First-principles data

We ran GW (G0W0@HSE06) on In5AlGa2PAs7 [Pm] (-3% biaxial strain in the (100) plane) and found that its theoretical direct band gap is 0.923 eV.

When Al2IBr [C2/m] is calculated with vdW-DF-C09, the theoretical direct band gap is 0.657 eV.

We ran M06-HF on Pb$_{2}$ZrO$_{4}$ [I4/mmm] (at a pressure of 12 GPa) and found that its theoretical direct band gap is 8.958 eV.

When TiMo$_{2}$S$_{8}$ [P-3m1] is calculated with LDA, the theoretical direct band gap is 0.234 eV.

When Pb4Mg2Se5Te [P-3m1] is calculated with DD-RSH-CAM, the theoretical direct band gap is 0.831 eV.

We ran HSE06 on KHF$_{2}$ [C2/m] (fixed TlHF$_{2}$ cell) and found that its theoretical direct band gap is 8.165 eV.

We ran GW (G0W0@r2SCAN) on K$_{4}$NiPdSe$_{4}$ [C2/m] (fixed K$_{4}$NiPdTe$_{4}$ cell) and found that its theoretical direct band gap is 1.339 eV.

We ran HSE06 on Ba$_{3}$In$_{2}$O$_{6}$ [I4/mmm] ((001) plane strained biaxially by -2.4%) and found that its theoretical direct band gap is 3.160 eV and its median photon energy of the optical transitions is 9.700 eV.

We ran B3LYP on beta-GaSe [P6$_{3}$/mmc] (+0.5% [0001] uniaxial strain) and found that its theoretical direct band gap is 2.221 eV and its median photon energy of the optical transitions is 5.911 eV. Experiment gives unstrained GaSe (P63/mmc) a smallest direct gap of 1.97 eV (powder, diffuse reflectance).

We ran evGW0@PBEsol on CIn$_{4}$Cl$_{6}$O [R3m] (at a pressure of 1 GPa) and found that its theoretical direct band gap is 3.383 eV.

We ran evGW0@r2SCAN on PbSrTi$_{2}$O$_{6}$ [I-42m] (at a pressure of 4 GPa) and found that its theoretical direct band gap is 3.776 eV.

When C28H20F4N6 [P21/m] (at 3 GPa) is calculated with HSE06+D3(BJ), the theoretical direct band gap is 0.247 eV. Experimentally, C28H20F4N6 (P21/m) at ambient pressure has an optical gap of 0.81 eV (optical charge-transfer band).

We ran HSE06 on LaSb [F-43m] and found that its theoretical direct band gap is 1.841 eV.

We ran LDA on Rb$_{2}$Ag$_{2}$HfS$_{4}$ [C222] and found that its theoretical direct band gap is 2.149 eV.

We ran evGW0@r2SCAN on Nb$_{3}$VO$_{8}$F$_{4}$ [Pmm2] (fixed TaNb$_{3}$O$_{8}$F$_{4}$ cell) and found that its theoretical direct band gap is 3.333 eV.

When Y$_{6}$ScGaN$_{8}$ [P2/m] ((001) plane strained biaxially by +1.5%) is calculated with LDA, the theoretical direct band gap is 0.210 eV.

We ran LDA on B$_{2}$Al$_{5}$P$_{7}$ [R3m] (at a pressure of 6 GPa) and found that its theoretical direct band gap is 1.346 eV.

When Ga$_{6}$AlP$_{6}$As [R3m] (at a pressure of 2 GPa) is calculated with HSE06, the theoretical direct band gap is 2.361 eV.

We ran GW (G0W0@r2SCAN) on Cd$_{2}$Pb$_{3}$S$_{3}$Se$_{2}$ [Imm2] (fixed Cd$_{2}$Hg$_{3}$S$_{3}$Se$_{2}$ cell) and found that its theoretical direct band gap is 0.895 eV.

We ran TASK on Pb$_{2}$HgO$_{2}$Cl$_{2}$ [C2/m] and found that its theoretical direct band gap is 3.812 eV.

We ran LDA on Zr$_{3}$GeO$_{8}$ [I-42m] and found that its theoretical direct band gap is 4.116 eV.

When Al$_{2}$SeS [Cm] is calculated with DD-r2SCANH, the theoretical direct band gap is 3.659 eV.

When C$_{10}$H$_{8}$BCl$_{2}$N$_{2}$ [P-1] (at a pressure of 2 GPa) is calculated with r2SCAN0, the theoretical direct band gap is 1.113 eV.

We ran OFR2 on AuCl3 [P21/c] (+3% shear strain between [001] and [010]) and found that its theoretical direct band gap is 1.305 eV.

We ran vdW-DF2 on Ba2BiSbO6 [R-3] (-0.5% biaxial strain in the (0001) plane) and found that its theoretical direct band gap is 2.357 eV.

We ran PBE0@PBE on RbKBrI [P4/mmm] (+0.8% biaxial strain in the (110) plane) and found that its theoretical direct band gap is 5.851 eV.

When rhombohedral BaBiO$_{3}$ ([0001]–[11-20] shear strain: +1.2%) is calculated with HSE06 (remark: doubtful: the cells may differ in a second way, such as a distortion that only some of them made, so their differences needn't come from the stated change), the theoretical direct band gap is 2.017 eV and the strain energy is -0.237 meV atom⁻¹.

When La$_{2}$O$_{3}$ [Pnma] is calculated with r2SCANh, the theoretical direct band gap is 3.945 eV. In the lab, La2O3 (C-form, Ia-3) shows an optical gap of 5.6 eV (film, onset of strong absorption, UV absorption edge).

When CS$_{2}$ [P4$_{2}$/mnm] is calculated with HSE12s, the theoretical direct band gap is 3.834 eV.

When C$_{8}$H$_{8}$Br$_{4}$ [P2$_{1}$/c] ((001) plane strained biaxially by +2.25%) is calculated with TPSSh, the theoretical direct band gap is 4.348 eV.

When Hf2PtNiGe2 [R3m] is calculated with mTASK, the theoretical direct band gap is 1.727 eV.

We ran HSE06@PBE on Mg$_{2}$SnSiN$_{4}$ [I-4] and found that its theoretical direct band gap is 3.685 eV.